formula, space group, case, method, result, expt.
delafossite AuAlO₂, R-3m, -, DFT-PBE, frequency of the lowest Γ-point optical mode (negative values denote imaginary frequencies) 119.5 cm^-1; average high-frequency dielectric constant 8.167; directionally averaged long-wavelength refractive index 2.858; birefringence Δn (n_e − n_o) -0.615, -
HgZnS2, P3m1, -, optB88-vdW, frequency of the lowest Γ-point optical mode (negative values denote imaginary frequencies) 35.19 cm^-1, -
Ba₂FeAl₆O₁₂, R-3, -, PBE+U, formation energy from the elements -2.91 eV atom⁻¹, -
Pd₂Se₃S, P2₁, -0.5% uniaxial deformation along [010], rev-vdW-DF2, computed bandgap energy 0.00 eV, -
ScGe, Cmcm, -, DFT-PBEsol, unit-cell parameter a 3.970 Å; unit cell dimension b 10.01 Å; cell parameter along the c axis 3.742 Å; ρ 5.253 g/cm³; average nearest-neighbor distance ⟨d_NN⟩ 2.667 Å; shortest center-to-vertex distance in the Sc coordination polyhedron 2.737 Å, "a = 4.007, b = 10.06, c = 3.762 Å (powder, diffraction, on the paper's own axes)"
Mg₃Cd₃S₄Se₂, Cm, -, AM05, hole effective mass (harmonic mean over directions) 0.497 mₑ, -
RuFe₄, Fmmm, applied [001]–[100] shear of +5.4%, vdW-DF-cx, computed bandgap energy 0.00 eV, -
InCu₃O₂, R-3m, +1.6% (0001) biaxial strain, DFT-PBEsol, electronic DOS in a window of about ±0.2 eV centered on the Fermi energy 0.068 states/eV per atom; strain energy 0.959 meV per atom; average of the two in-plane principal stresses (tension taken as positive) 0.757 GPa, -